| Crystal | Symmetry | System | Theory | Remark | Result | experiment |
|---|---|---|---|---|---|---|
| FeRuCl<sub>6</sub> | - | 2D form | RPBE | doubtful | vacuum work function 6.02 eV | - |
| NiAs-type MnSe | P63/mmc | - | DFT-PBE | without LO-TO splitting | top zone-centre optical mode 191 cm^-1 | - |
| ordered Ge<sub>0.5</sub>Si<sub>0.5</sub>P | P3m1 | under an applied pressure of 1 GPa | DFT-HSE06 | - | calculated smallest valence-to-conduction band gap at the same k-point 1.623 eV | - |
| ordered Sn<sub>0.25</sub>Ge<sub>0.75</sub> | R3m | +4.5% shear, axes [0001] and [1-100] | DFT (LDA) | - | density of electronic states g(E) within roughly 0.2 eV on either side of the Fermi level 0.096 states/eV per atom | - |
| cubic magnesium peroxide | - | - | HSE06@PBE | - | calculated smallest valence-to-conduction band gap at the same k-point 6.282 eV | MgO2 (Pa-3): optical gap = 4.41 eV (nanostructure, UV-Vis absorption) |
| Sn<sub>3</sub>SSe<sub>5</sub> | - | 2D form | DFT-HSE06 | doubtful | valence band maximum below the vacuum level 6.72 eV | - |
| GaInNSb | Pmm2 | - | DFT-PBE | - | frequency of the lowest Γ-point optical mode (negative values denote imaginary frequencies) 68.82 cm^-1 | - |
| ordered Ga<sub>0.5</sub>Al<sub>0.5</sub>As<sub>0.5</sub>Sb<sub>0.5</sub> | P3m1 | (0001) in-plane biaxial strain of +1.6%, no out-of-plane cell relaxation | PET-OMat-S (machine-learned potential) | - | elastic strain energy 5.551 meV/atom; mean in-plane normal stress in the tension-positive convention 1.991 GPa | - |